Computed values

With r2SCAN, we obtain for monoclinic LaPb2TaO6 (space group C2/m) (under biaxial strain of +2.4% in the (001) plane) an electron effective mass m* of 0.37 m₀.

Calculations on L12 Pt3Al (under biaxial strain of -1.6% in the (001) plane) with r2SCAN yield a density of 17.52 g cm⁻³, an average nearest-neighbor distance ⟨d_NN⟩ of 2.707 Å, a min. Al–1NN distance of 2.707 Å, a longest Al bond length in the first coordination shell of 2.753 Å and a strain perpendicular to the (001) plane of 1.709 %. Experiment gives unstrained Pt3Al (phase not stated) a density of 17.453 g/cm³ (X-ray).

Calculations on tetragonal ordered Ga0.25Al0.75N (space group P-4m2) (-3.6% biaxial strain in (110), no Poisson relaxation) with HSE06@PBE yield a calculated E_g^dir of 4.606 eV. Experimentally, Ga0.25Al0.75N (alloy, wurtzite, P63mc) has a band gap of 5.25 eV (film, 300 K, deep-UV photoluminescence).

With PBEsol, we obtain for trigonal CdCuO2 (space group P3m1) a cell length a of 3.341 Å, a c lattice constant of 11.18 Å, a density of 6.388 g cm⁻³, an average nearest-neighbor distance ⟨d_NN⟩ of 2.022 Å, a min. O–1NN distance of 1.910 Å and a longest O bond length in the first coordination shell of 2.198 Å.

With PW91, we obtain for a sheet of SnS2 (both in-plane lattice constants changed by +1.5%) a valence band maximum below the vacuum level of 6.89 eV.

With r2SCAN, we obtain for zinc-blende GaP (space group F-43m) a VRH shear modulus G of 56.02 GPa, an E_Hill of 139.3 GPa, a C11 of 143.0 GPa, a C12 of 64.12 GPa and a C44 of 70.85 GPa. Measurements on it find a shear modulus of 55.3 GPa (isotropic average of measured elastic constants), a Young's modulus of 142 GPa, a C11 of 141.2 GPa (single crystal, 300 K), a C12 of 65.2 GPa (zinc blende) and a C44 of 70.33 GPa (single crystal, 300 K).

With PBE+D3(BJ), we obtain for monoclinic ordered WS1.5Se0.5 (space group Cm) (at p = 4 GPa) an average volume per atom of 17.0 Å³ per atom.

With PBEsol, we obtain for cubic Na3TaSe4 (space group I-43m) an average electronic part of the relative permittivity of 5.708, a zero-frequency electronic refractive index (directional average) of 2.389 and a refractive index difference n_e − n_o of 0.000.

With SCAN, we obtain for tetragonal TmNi2Si2 (space group I4/mmm) a magnetic moment of 0.36 Bohr magnetons per atom.

With MACE-MPA-0 (machine-learned potential), we obtain for tetragonal Li2MnCoP2 (space group P-4m2) a VRH shear modulus G of 43.89 GPa, an E_Hill of 109.2 GPa, a C11 of 148.9 GPa, a C12 of 50.64 GPa, a C13 of 45.79 GPa and a C33 of 84.80 GPa.

With PET-MAD-S 1.6 (machine-learned potential), we obtain for tetragonal ordered Sn0.5Si0.5C (space group P-4m2) (uniaxially strained by +1.6% along [100], zero transverse strain) a total energy per atom referenced to zero strain of 3.828 meV/atom and a uniaxial tensile stress (negative in compression) of 5.848 GPa.

Calculations on tetragonal Na3Ag3O2I2 (space group P-4m2) with PBE0 yield a calculated band-gap energy of 2.43 eV.

Calculations on orthorhombic LuYNi2In (space group Amm2) (under biaxial strain of +3% in the (100) plane) with PBEsol yield an average volume per atom of 19.7 Å³ per atom.

With PBEsol, we obtain for cubic Ba2TiSnO6 (space group Fm-3m) (+1.6% biaxial strain in (001), no Poisson relaxation) a lowest optical phonon frequency at Γ (imaginary shown as negative) of 108.7 cm^-1, an average electronic part of the relative permittivity of 5.386, a zero-frequency electronic refractive index (directional average) of 2.321 and a refractive index difference n_e − n_o of 0.001.

With mBJ, we obtain for Na2H4NiSe2O10 (space group P-1) (-2% biaxial strain in the (100) plane) a largest on-site spin moment of 1.837 μB.

With PET-OMAD-S+D3(BJ) (machine-learned potential), we obtain for orthorhombic ordered In0.5Ga0.5Sb (space group Ima2) a speed of sound (longitudinal, polycrystalline) of 3.709 km/s, a transverse elastic wave velocity in the polycrystal of 1.987 km/s and a Debye temperature derived from elastic moduli of 211.8 K.

Calculations on orthorhombic WMo2Si6 (space group C222) (uniaxial [001] strain of -0.8%) with PBE0 yield a calculated band-gap energy of 1.07 eV.

With PW91, we obtain for willemite-II Si3N4 (space group I-43d) (-1.5% biaxial strain in (001), no Poisson relaxation) a total energy per atom referenced to zero strain of 8.145 meV/atom and a direction-averaged in-plane stress σ_ip (positive for tension) of -8.913 GPa.

Calculations on a sheet of ZrSSe (in the SnSSe lattice) with LDA (remark: doubtful: the k-points may have missed a band edge, or a crossing of bands) yield an electron effective mass m* of 1.23 m₀.

With MACE-MPA-0 (machine-learned potential), we obtain for tetragonal Ba2PbHfO6 (space group P4/mmm) an E_form of -2.68 eV per atom.

Calculations on 21R-SiC (space group R3m) with LDA yield an average volume per atom of 10.5 Å³ per atom. In the lab, SiC (P3m1) shows a volume of 10.35 Å³/atom (diffraction).

Calculations on Hf2SiN4 (space group Cc) with PET-OMat-S (machine-learned potential) yield a lowest optical phonon frequency at Γ (imaginary shown as negative) of 69.28 cm^-1.

With PBE+D4, we obtain for CaCdBr4 (space group P2/m) an electron effective mass m* of 0.37 m₀.

Calculations on zinc blende BP with PBE yield a calculated E_g^dir of 3.424 eV. As measured, BP (F-43m) has a smallest direct gap of 4.25 eV (film, photo- and electroreflectance).